DFT results

(001) In<sub>2</sub>O<sub>3</sub> surface (C2/m), 13.2 Å thick film; DFT-PBEsol; E<sub>vac</sub> − E<sub>VBM</sub>: 6.57 eV [experimental value: In2O3 (Ia-3): ionisation energy 8.15 eV]
CaHI, Sr substituting for Ca in a sheet, 12.5% Sr; DFT-PBEsol; E<sub>vac</sub> − E<sub>VBM</sub>: 6.51 eV
(010) TiWO<sub>5</sub> surface (Cm), 7.6 Å thick film; HISS; E<sub>vac</sub> − E<sub>VBM</sub>: 8.72 eV
(110) RbHgF<sub>2</sub>Br surface (P2<sub>1</sub>/m), 7.8 Å thick film; DFT-HSE06; E<sub>vac</sub> − E<sub>VBM</sub>: 7.64 eV
(11-20) Zr<sub>2</sub>TaSiC<sub>4</sub> surface (P3m1), 6.8 Å thick film; DFT-PBEsol; E<sub>vac</sub> − E<sub>VBM</sub>: 3.42 eV
CuBSe2 (Pna21), (010) surface, 7.3 Å film; DFT-HSE06; E<sub>vac</sub> − E<sub>VBM</sub>: 5.82 eV
YHBrI (R3m), 2D slab, 2L; HSEsol (remark: doubtful); E<sub>vac</sub> − E<sub>VBM</sub>: 6.88 eV
BaAsF (C2/m), (010) surface, 6.7 Å film; DFT-HSE06; E<sub>vac</sub> − E<sub>VBM</sub>: 2.86 eV
(110) SnSe surface (I4/m), 12.1 Å thick film; r²SCAN+rVV10; E<sub>vac</sub> − E<sub>VBM</sub>: 5.37 eV [experimental value: SnSe (orthorhombic (GeS-type, Pnma)): ionisation energy 4.92 eV ((100) face, XPS secondary cut-off)]
CdGeN2 (I-42d), (110) surface, 5.2 Å film; r²SCAN+D3(BJ); E<sub>vac</sub> − E<sub>VBM</sub>: 5.68 eV
Sb<sub>6</sub>S<sub>4</sub>Te<sub>5</sub> (Cm), 2D slab, 1-layer slab; r²SCAN+D3(BJ) (remark: doubtful); E<sub>vac</sub> − E<sub>VBM</sub>: 5.27 eV
(11-20) LaPtSbO<sub>6</sub> surface (P312), 10.5 Å thick film; DFT-r2SCAN; E<sub>vac</sub> − E<sub>VBM</sub>: 6.15 eV
(100) FrK<sub>2</sub>CrO<sub>4</sub> surface (I-42m), 12.7 Å thick film; DFT-r2SCAN; E<sub>vac</sub> − E<sub>VBM</sub>: 2.80 eV
(010) Mg<sub>3</sub>Zn<sub>3</sub>S<sub>5</sub>Se surface (Cm), 17.7 Å thick film; DFT (LDA); E<sub>vac</sub> − E<sub>VBM</sub>: 6.25 eV
(010) TlInF<sub>3</sub> surface (C2/m), 6.5 Å thick film; HISS; E<sub>vac</sub> − E<sub>VBM</sub>: 6.09 eV
(101) tetragonal rutile SnO<sub>2</sub> surface, 5.3 Å thick film; r²SCAN+SOC; E<sub>vac</sub> − E<sub>VBM</sub>: 7.55 eV [experimental value: SnO2 (rutile, P42/mnm): ionisation energy 8.5 eV]
BaAl2Te4 (P4/nbm), (101) surface, 7.8 Å film; DFT-r2SCAN; E<sub>vac</sub> − E<sub>VBM</sub>: 5.50 eV
(010) MgHg<sub>2</sub>S<sub>3</sub> surface (Imm2), 12.3 Å thick film; DFT (LDA); E<sub>vac</sub> − E<sub>VBM</sub>: 6.13 eV
(11-20) CdHg<sub>4</sub>Se<sub>2</sub>Te<sub>3</sub> surface (R3m), 6.8 Å thick film; DFT-PBEsol; E<sub>vac</sub> − E<sub>VBM</sub>: 5.11 eV
InSiS<sub>3</sub>, 2D slab; HSE12; E<sub>vac</sub> − E<sub>VBM</sub>: 6.89 eV
(10-10) wurtzite CdO surface (P6<sub>3</sub>mc), 12.6 Å thick film; HISS; E<sub>vac</sub> − E<sub>VBM</sub>: 6.61 eV
LiBr, (11-20) surface slab, thickness ≈ 8 Å; PBEsol+D3(BJ); E<sub>vac</sub> − E<sub>VBM</sub>: 7.21 eV
(001) RbAgS<sub>3</sub> surface (C2/c), 3.5 Å thick film; DFT-PBEsol; E<sub>vac</sub> − E<sub>VBM</sub>: 4.95 eV
NaAlP<sub>2</sub>Se<sub>6</sub>, phosphorus-site arsenic in a sheet, dopant: As, 12.5%; DFT-PBEsol; E<sub>vac</sub> − E<sub>VBM</sub>: 6.13 eV
Th2S2SeH2, Bi substituting for Se in a sheet, 1 in 4; DFT-HSE06; E<sub>vac</sub> − E<sub>VBM</sub>: 6.93 eV
(11-20) Ga<sub>5</sub>PAs<sub>3</sub>Sb surface (R3m), 6.1 Å thick film; DFT-r2SCAN; E<sub>vac</sub> − E<sub>VBM</sub>: 5.23 eV
(11-20) Cs<sub>2</sub>PtF<sub>6</sub> surface (P-3m1), 9.3 Å thick film; HSE03; E<sub>vac</sub> − E<sub>VBM</sub>: 7.41 eV
(001) KInS surface (Cmcm), 9.0 Å thick film; DFT-HSE06; E<sub>vac</sub> − E<sub>VBM</sub>: 4.04 eV
InGeS<sub>3</sub>, sulfur-site tellurium in a sheet, dopant: Te, 4.17%; DFT-r2SCAN (remark: doubtful); E<sub>vac</sub> − E<sub>VBM</sub>: 6.54 eV
(001) cotunnite PbCl<sub>2</sub> surface (Pnma), 5.0 Å thick film; DFT-HSE06; E<sub>vac</sub> − E<sub>VBM</sub>: 8.13 eV
AlOCl (Pca2<sub>1</sub>), 2D slab, 2L; r²SCAN+rVV10; E<sub>vac</sub> − E<sub>VBM</sub>: 8.41 eV
(11-20) WMoAl<sub>2</sub>N<sub>4</sub> surface (P3m1), 6.0 Å thick film; DFT-r2SCAN; E<sub>vac</sub> − E<sub>VBM</sub>: 4.10 eV